B2 RuAl (Pm-3m): calculated and measured properties

### Melting point
| source | value | notes |
|---|---|---|
| r2SCAN meta-GGA | 2623 K | calculated |
| GGA-PBEsol | 2522 K | calculated |
| expt. | 2050 °C, or 2323 K | - |
| expt. | 2333 K | B2 |

### Band gap
| source | value | notes |
|---|---|---|
| TM | 0.00 eV | calculated |
| GGA-PBE | 0.00 eV | calculated |
| GGA-PBEsol | 0.00 eV | calculated |
| SCAN | 0.00 eV | calculated |
| vdW-DF3-opt1 | 0.00 eV | calculated |
| DFT-LDA | 0.00 eV | calculated |
| r2SCAN+SOC | 0.00 eV | calculated |
| TASK | 0.00 eV | calculated |
| PBE+rVV10L | 0.00 eV | calculated |
| BLYP | 0.00 eV | calculated |
| PBEsol+SOC | 0.00 eV | calculated |
| r2SCAN meta-GGA | 0.00 eV | calculated |
| AM05 | 0.00 eV | calculated |
| HSE06 hybrid DFT | 0.00 eV | calculated |
| expt. | 0 eV | metallic, no gap |

### Resistivity at 300 K
| source | value | notes |
|---|---|---|
| GGA-PBEsol | 6.734 μΩ cm | calculated |
| r2SCAN meta-GGA | 6.883 μΩ cm | calculated |
| expt. | 14.3 μΩ cm | polycrystal, 300 K, van der Pauw |

### Lattice thermal conductivity at 300 K
| source | value | notes |
|---|---|---|
| r2SCAN meta-GGA | 44 W/(m K) | calculated |
| expt. | 89 W/(m K) | thermal conductivity, B2, 298 K, static method in vacuum |

### Density
| source | value | notes |
|---|---|---|
| GGA-PBE | 7.849 g/cm³ | calculated |
| r2SCAN+rVV10 | 8.07 g/cm³ | calculated |
| DFT-LDA | 8.232 g/cm³ | calculated |
| revTPSS | 8.04 g/cm³ | calculated |
| GGA-PBEsol | 8.066 g/cm³ | calculated |
| r2SCAN meta-GGA | 8.019 g/cm³ | calculated |
| expt. | 7.87 g/cm³ | CsCl type (B2), theoretical density |
| expt. | 7.95 g/cm³ | B2 |

### Volume
| source | value | notes |
|---|---|---|
| r2SCAN0 | 12.96 Å³/atom | calculated |
| r2SCAN+rVV10 | 13.19 Å³/atom | calculated |
| LAK | 13.64 Å³/atom | calculated |
| PET-OMat (a learned potential that was trained on PBE), at its own relaxed structure and not DFT's | 13.56 Å³/atom | calculated |
| r2SCAN+SOC | 13.27 Å³/atom | calculated |
| GGA-PBEsol | 13.18 Å³/atom | calculated |
| MACE-MPA-0 (a learned potential that was trained on PBE), at its own relaxed structure and not DFT's | 13.63 Å³/atom | calculated |
| HSE06 hybrid DFT | 13.12 Å³/atom | calculated |
| PBE0 | 13.13 Å³/atom | calculated |
| HISS | 13 Å³/atom | calculated |
| WC | 13.31 Å³/atom | calculated |
| vdW-DF2 | 14.28 Å³/atom | calculated |
| DFT-LDA | 12.91 Å³/atom | calculated |
| GGA-PBE | 13.55 Å³/atom | calculated |
| expt. | 13.39 Å³/atom | diffraction |